| crystal | space group | system | functional | result | lab value |
|---|---|---|---|---|---|
| aluminum titanium oxide Al₂TiO₅ | No. 58 | at 20 GPa | DFT-LDA | calculated direct gap Eg,dir 3.774 eV | - |
| Ge2Sn2SeTe3 | C2/m | - | HSE | calculated direct gap Eg,dir 0.410 eV | - |
| SiO₂ | No. 62 | - | HSE | calculated direct gap Eg,dir 8.072 eV | SiO2 (P42/mnm): optical gap 8.75 eV (single crystal, 290 K, optical absorption threshold) |
| RbIn2TlSe4 | P-6m2 | - | HSE | calculated direct gap Eg,dir 1.701 eV; hole effective mass (harmonic mean over directions) 0.738 mₑ | - |
| potassium indium bromide K₃In₂Br₅ | No. 139 | - | GW (G₀W₀@r2SCAN) | calculated direct gap Eg,dir 3.139 eV | - |
| barium ruthenium oxide BaRuO₃ | No. 11 | at the lattice parameters of SrRuO₃ | r²SCAN | calculated direct gap Eg,dir 0.815 eV | - |
| bismuth sulfide BiS₂ | No. 12 | [001] axis strained by +1.6%, remaining dimensions unchanged | r2SCAN+D3(BJ) | calculated direct gap Eg,dir 1.567 eV | - |
| CO | No. 62 | at 1 GPa | DFT-LDA | calculated direct gap Eg,dir 4.949 eV | - |